Calculated properties

1. marcasite-type RuAs2 (#58): optB88-vdW unit-cell parameter a 5.482 angstrom, lattice parameter b 6.253 angstrom, cell parameter along the c axis 3.024 angstrom; vs expt.: a = 5.428, b = 6.183, c = 2.969 Å (diffraction, on the paper's own axes)
2. rocksalt TiN (#225): r2SCAN+D4 unit-cell parameter a 4.220 angstrom; vs expt.: a = 4.244 Å
3. Sr2Nb2O7 (Cmc21): BLYP unit-cell parameter a 3.995 angstrom, lattice parameter b 27.647 angstrom, cell parameter along the c axis 5.881 angstrom; vs expt.: a = 3.933, b = 26.726, c = 5.683 Å (on the paper's own axes)
4. Sc5Ge3 (#193): optB88-vdW unit-cell parameter a 7.928 angstrom, cell parameter along the c axis 5.883 angstrom; vs expt.: a = 7.94, c = 5.88 Å (hexagonal)
5. Bi2MnTe4 (#166): BEEF-vdW unit-cell parameter a 4.396 angstrom, cell parameter along the c axis 42.844 angstrom; vs expt.: a = 4.324, c = 40.888 Å (295 K, X-ray powder diffraction)
6. yttrium gallium garnet (Y3Ga5O12): vdW-DF3-opt2 unit-cell parameter a 12.329 angstrom; vs expt.: a = 12.27 Å (garnet)
7. NbF5 (#12): r2SCAN meta-GGA unit-cell parameter a 9.590 angstrom, lattice parameter b 14.437 angstrom, cell parameter along the c axis 5.027 angstrom, β angle 97.67 deg; vs expt.: a = 9.486, b = 14.297, c = 4.989 Å (single crystal, 100 K, single-crystal XRD, on the paper's own axes)
8. cubic Laves phase YIr2: r2SCAN meta-GGA unit-cell parameter a 7.544 angstrom; vs expt.: a = 7.524 Å (C15 Cu2Mg type)
9. PrPt2 (Fd-3m): revPBE unit-cell parameter a 7.877 angstrom; vs expt.: a = 7.709 Å
10. δ-TaN (#225): DFT (PBEsol) unit-cell parameter a 4.376 angstrom; vs expt.: a = 4.336 Å (δ, fcc)
11. perovskite LaScO3: BEEF-vdW unit-cell parameter a 5.852 angstrom, lattice parameter b 8.167 angstrom, cell parameter along the c axis 5.717 angstrom; vs expt.: a = 5.791, b = 8.095, c = 5.68 Å (diffraction, on the paper's own axes)
12. antifluorite Na2Se (Fm-3m): PBE+D3 unit-cell parameter a 6.707 angstrom; vs expt.: a = 6.823 Å (antifluorite)
13. SrAuSi3 (I4mm): MS2 unit-cell parameter a 4.414 angstrom, cell parameter along the c axis 9.801 angstrom; vs expt.: a = 4.409, c = 9.947 Å
14. AgVO2(IO3)2 (#56): PBE+D3 unit-cell parameter a 10.686 angstrom, lattice parameter b 17.827 angstrom, cell parameter along the c axis 14.101 angstrom
15. m-Li2ZrO3: vdW-DF2 unit-cell parameter a 5.580 angstrom, lattice parameter b 9.153 angstrom, cell parameter along the c axis 5.569 angstrom, β angle 113.76 deg; vs expt.: a = 5.422, b = 9.022, c = 5.419 Å (neutron powder diffraction, on the paper's own axes)
16. Ag7PbP3S12 (#14): r2SCANh unit-cell parameter a 10.858 angstrom, lattice parameter b 9.976 angstrom, cell parameter along the c axis 21.347 angstrom, β angle 118.89 deg
17. RuGa2 (#70): r2SCAN meta-GGA unit-cell parameter a 4.730 angstrom, lattice parameter b 8.195 angstrom, cell parameter along the c axis 8.694 angstrom; vs expt.: a = 8.19, c = 8.712 Å (orthorhombic TiSi2 type, ceramic, powder XRD, on the paper's own axes)
18. Tl2TeI6 (#14): r2SCAN meta-GGA unit-cell parameter a 7.861 angstrom, lattice parameter b 8.545 angstrom, cell parameter along the c axis 13.727 angstrom, β angle 124.23 deg; vs expt.: a = 7.765, b = 8.174, c = 13.756 Å (X-ray powder diffraction, on the paper's own axes)
19. alpha-MnSO4: r2SCAN+rVV10 unit-cell parameter a 5.287 angstrom, lattice parameter b 7.990 angstrom, cell parameter along the c axis 6.705 angstrom; vs expt.: a = 5.267, b = 8.046, c = 6.848 Å (diffraction, on the paper's own axes)
20. rocksalt PbSe: vdW-DF3-opt2 unit-cell parameter a 6.152 angstrom; vs expt.: a = 6.15 Å (NaCl type)
21. MoI2 (Cmce): DFT-LDA unit-cell parameter a 15.482 angstrom, lattice parameter b 12.362 angstrom, cell parameter along the c axis 12.364 angstrom; vs expt.: a = 15.803, b = 12.562, c = 12.562 Å (diffraction, on the paper's own axes)
22. hexagonal La2O2S (#164): RPBE unit-cell parameter a 4.101 angstrom, cell parameter along the c axis 7.028 angstrom; vs expt.: a = 4.04, c = 6.89 Å (Ce2O2S type)
23. Nb2C (#62): vdW-DF3-opt2 unit-cell parameter a 10.929 angstrom, lattice parameter b 3.085 angstrom, cell parameter along the c axis 4.962 angstrom
24. Dy4GaSbS9 (#41): r2SCANh unit-cell parameter a 13.472 angstrom, lattice parameter b 13.830 angstrom, cell parameter along the c axis 14.085 angstrom; vs expt.: a = 13.476, b = 13.81, c = 14.011 Å (293 K, diffraction, on the paper's own axes)
25. CdI2-type TiCl2 (P-3m1): r2SCAN+D4 unit-cell parameter a 3.591 angstrom, cell parameter along the c axis 5.972 angstrom; vs expt.: a = 3.561, c = 5.875 Å
26. CePt (#63): PBE0 unit-cell parameter a 3.914 angstrom, lattice parameter b 11.253 angstrom, cell parameter along the c axis 4.474 angstrom; vs expt.: a = 3.884, b = 10.845, c = 4.516 Å (diffraction, on the paper's own axes)
27. 2H-MoSe2: r2SCAN0 unit-cell parameter a 3.283 angstrom, cell parameter along the c axis 13.677 angstrom; vs expt.: a = 3.288, c = 12.92 Å (2H)
28. Heusler Rh2MnSn: r2SCAN meta-GGA unit-cell parameter a 6.253 angstrom; vs expt.: a = 6.252 Å (L21, 298 K)
29. Pd(IO3)2 (Pbca): r2SCAN+D4 unit-cell parameter a 5.886 angstrom, lattice parameter b 6.007 angstrom, cell parameter along the c axis 14.921 angstrom; vs expt.: a = 5.839, b = 6.037, c = 15.071 Å (293 K, diffraction, on the paper's own axes)
30. antifluorite Mg2Ge: r2SCAN meta-GGA unit-cell parameter a 6.367 angstrom; vs expt.: a = 6.38 Å (300 K)
31. Ag2VI3O11 (#61): r2SCANh unit-cell parameter a 7.094 angstrom, lattice parameter b 35.043 angstrom, cell parameter along the c axis 7.850 angstrom
32. Mg3(BO3)2 (#58): PBE+D3 unit-cell parameter a 4.511 angstrom, lattice parameter b 5.402 angstrom, cell parameter along the c axis 8.433 angstrom; vs expt.: a = 4.497, b = 5.398, c = 8.416 Å (diffraction, on the paper's own axes)